With DD-RSH-CAM, we obtain for CdTa2O6 (cadmium metatantalate) (Imm2) a calculated energy band gap of 5.20 eV.

With DFT-PBEsol, we obtain for Si2CN4 (Aea2) (+1% biaxial strain in the (001) plane) a calculated energy band gap of 4.29 eV.

With TASK, we obtain for SnCr2NiO6 (R3) a calculated energy band gap of 1.64 eV.

Calculations on CeC2 (I4/mmm) with DFT-HSE06 yield a calculated energy band gap of 0.00 eV. Measurements on it find a band gap of 0 eV (CaC2 type, metallic, no gap).

Calculations on GaAgZr4 (I422) with HSE12s yield a calculated energy band gap of 0.00 eV.

Calculations on AlY2N3 (P-3m1) with DFT-r2SCAN yield a calculated energy band gap of 0.87 eV.

With HSE12s, we obtain for Ir3InAl2 (P4/mmm) a calculated energy band gap of 0.00 eV.

Calculations on PtRu3 (Pm-3m) (at the lattice parameters of Fe3Pt) with DFT-HSE06 yield a calculated energy band gap of 0.00 eV.

With DFT-PBEsol, we obtain for Cd2MgSTe2 (Cm) a calculated energy band gap of 0.97 eV.

Calculations on CaMgAu2Sn (I-4m2) with DFT-PBEsol yield a calculated energy band gap of 0.00 eV.

With DFT-PBEsol, we obtain for BaZnO2 (barium zincate) (Cmcm) a calculated energy band gap of 2.28 eV.

With vdW-DF-C09, we obtain for InGaAl2N4 (I-42m) (+1.2% biaxial strain in the (001) plane) a calculated energy band gap of 2.00 eV.

Calculations on Zn3MgS2Te2 (C2) (uniaxial strain ε = -0.8% along [100]) with GW (G₀W₀@r²SCAN) yield a calculated energy band gap of 2.96 eV.

With r²SCAN+D3(BJ)-ATM+SOC, we obtain for GaNb2Ti (P42/mmc) (at the lattice parameters of TiNb2Sn) a calculated energy band gap of 0.00 eV.

Calculations on HfV3CN3 (Amm2) with PBEsol+DMFT yield a calculated energy band gap of 0.00 eV.

Calculations on BaSiN2 (I-42d) with DFT-HSE06 yield a calculated energy band gap of 3.30 eV. Experiment gives BaSiN2 (Cmce) a band gap of 4.1 eV (powder, diffuse reflectance).

Calculations on PbTa2 (I4/mmm) ((110)-plane biaxial strain: -3.6%, cell clamped out of plane) with DFT-HSE06 yield a calculated energy band gap of 0.00 eV.

With DFT-r2SCAN, we obtain for CsKPdBr4 (I-4m2) a calculated energy band gap of 1.67 eV.

With DFT-HSE06, we obtain for AlInPAs (Pmm2) a calculated energy band gap of 1.84 eV.

With DFT-HSE06, we obtain for Cu2AgAsTe4 (Pmn21) a calculated energy band gap of 0.00 eV.

Calculations on tetragonal perovskite potassium niobate (uniaxial strain ε = +1% along [001]) with DD-r²SCANH yield a calculated energy band gap of 3.58 eV.

With TASK, we obtain for Cu2ZnSiS2Se2 (Fmm2) (at 4 GPa) a calculated energy band gap of 2.08 eV.

With HSEsol, we obtain for Ti2C (P-3m1) a calculated energy band gap of 0.00 eV.

Calculations on SnGa2Ni2 (P-3m1) with DFT-HSE06 yield a calculated energy band gap of 0.00 eV.